crystal  symmetry  functional  remark  net moment [μB per atom]  expt.
hexagonal AuYbSi  P6_3/mmc  r2SCAN  -  0.16  -
tetragonal ScYAs  P4/nmm  PBE  -  0.00  -
orthorhombic PdNa2Sb2  Cmcm  r²SCAN+rVV10  -  0.00  -
orthorhombic PtRhLuSi  Cmcm  r2SCAN  -  0.00  -
orthorhombic ReTlOCl5  Ama2  r²SCAN+rVV10  -  0.00  -
cubic Ru4Co3NaO12  Im-3  r2SCAN  -  0.00  -
CuReO4Cl  Pmmn  r2SCAN  -  0.00  -
ZrPdAl  P-62c  r2SCAN  -  0.00  -
DySe  Fm-3m  PBE  4f moments left out  0.00  -
GdCo3B2  P6/mmm  PBE  -  1.16  saturation moment per atom 1.15 μB (magnetization)
Fe3ThN4  I-42m  r2SCAN  the magnetic order is undecided  0.08  -
rhombohedral NiPtB2O6  R-3  PBE  -  0.00  -
Heusler InAu2Sc  -  r2SCAN  -  0.00  -
monoclinic La4PI5  C2/m  r²SCAN+rVV10  -  0.00  -
Cs3CuF6  C2/m  PBE  -  0.00  -
tetragonal P3BrCl14  I4/m  r²SCAN+D4  -  0.00  -
hexagonal La2Ca3GeSb3  P6_3/mcm  r2SCAN  -  0.00  -
Cs3Li2Cl5  P-4m2  r²SCAN+rVV10  -  0.00  -
monoclinic GdKCs2Cl6  P2_1/c  PBE  -  0.70  -
γ-Ag3SI  -  HSE06+D3  -  0.00  -
cubic ReTiBa2O6  Fm-3m  r2SCAN  -  0.00  -
tetragonal ZnGdBr4Cl  P4/n  r2SCAN  -  0.00  -
monoclinic Hg2Ba2O3I2  C2/m  LDA  -  0.00  -
hexagonal Ni9Fe3Li2P7  P-6  r2SCAN  -  0.00  -